Computed values

CeRhAs (space group #62) | vdW-DF3-opt2 | a-axis length: 7.454 Å | lattice constant b: 4.363 Å | unit cell dimension c: 7.294 Å [observed: a = 7.535, b = 4.308, c = 7.365 Å (diffraction, on the paper's own axes)]
B6O (space group R-3m) | DFT (LDA) | bulk modulus K: 244 GPa [observed: bulk modulus 223 GPa (ceramic, 298 K, with <1% boron, extrapolated to zero porosity)]
RbTiO(PO4) (space group Pna21) | HSE06+D3 | a-axis length: 12.858 Å | lattice constant b: 6.462 Å | unit cell dimension c: 10.453 Å [observed: a = 12.963, b = 6.503, c = 10.562 Å (293 K, diffraction, on the paper's own axes)]
RbSn2Br5 (space group #140) | revPBE | a-axis length: 8.915 Å | unit cell dimension c: 16.185 Å [observed: a = 8.433, c = 14.735 Å (tetragonal, (NH4)Pb2Br5 type, 295 K, neutron powder diffraction)]
filled skutterudite PrFe4P12 | r2SCAN, at 300 K with vibrations | volume per atom: 14.1 Å³ per atom [observed: volume 14.03 Å³/atom (diffraction)]
PtSe2 (space group #164) | PBE0 (remark: it relaxed far from the starting structure) | a-axis length: 3.694 Å | unit cell dimension c: 6.632 Å [observed: a = 3.728, c = 5.081 Å (Cd(OH)2 type, 293 K, X-ray powder diffraction)]
MnNi (space group #123) | PET-OMATPES (a learned potential that was trained on r2SCAN), at its own relaxed structure and not DFT's (remark: in space group Pm-3m) | volume per atom: 12.4 Å³ per atom [observed: volume 11.89 Å³/atom (diffraction)]
SrSeO4 (space group #14) | PBE0 | volume per atom: 14.8 Å³ per atom [observed: volume 14.52 Å³/atom (diffraction)]